DFT results

When a (11-20)-oriented CdMnSe2 surface (#160) (4.3 Å slab) is calculated with PBEsol, the E_vac − E_CBM is 4.1 eV.
We ran PBE on a (11-20)-oriented AlO3Y surface (#167) (5.3 Å slab) and found that its E_vac − E_CBM is 2.4 eV.
We ran LDA on the (11-20) surface of Sc2InAlN4 (R-3m) (4.7 Å film) and found that its E_vac − E_CBM is 3.5 eV.
When a (11-20)-oriented BiNaS2 surface (#166) (4.0 Å slab) is calculated with PBEsol, the E_vac − E_CBM is 2.6 eV.
We ran PBE on a (110)-oriented BeO2Zn surface (#122) (6.1 Å slab) and found that its E_vac − E_CBM is 3.6 eV.
When a sheet of SnSb2Te4 (R-3m) (1 layer) is calculated with LAK, the E_vac − E_CBM is 4.0 eV.
When a (010)-oriented beta-AlLi5O4 surface (9.6 Å slab) is calculated with PBE0@PBE, the E_vac − E_CBM is 1.2 eV.
When a (110)-oriented Cl2Pb surface (#225) (9.8 Å slab) is calculated with PBEsol, the E_vac − E_CBM is 3.4 eV.
When a freestanding sheet of 3R-MoSSe (2-layer stack) is calculated with HSE06@PBE (remark: doubtful), the E_vac − E_CBM is 4.5 eV.
When a freestanding sheet of β-InSe (#194) (1 layer thick) is calculated with r2SCAN+D3(BJ), the E_vac − E_CBM is 4.2 eV. In the lab, InSe (layered, R3m) shows an electron affinity of 4.45 eV (few layers).
When a freestanding sheet of S2Ti (#194) (3-layer stack) is calculated with PBE+D3(BJ), the E_vac − E_CBM is 6.2 eV.
When a (100)-oriented rutile GeO2 surface (#136) (8.9 Å slab) is calculated with r2SCAN, the E_vac − E_CBM is 5.8 eV.
We ran PBE+D3(BJ) on a (110)-oriented ordered InP0.5As0.5 surface (#122) (8.5 Å slab) and found that its E_vac − E_CBM is 3.8 eV.
When a (010)-oriented HKS surface (#11) (9.7 Å slab) is calculated with PBEsol, the E_vac − E_CBM is 1.8 eV.
When a (11-20)-oriented ordered Cd0.75Hg0.25Se0.25Te0.75 surface (#160) (9.1 Å slab) is calculated with PBE, the E_vac − E_CBM is 3.8 eV.
When a freestanding sheet of BP (#194) (2-layer stack) is calculated with PBE, the E_vac − E_CBM is 5.0 eV.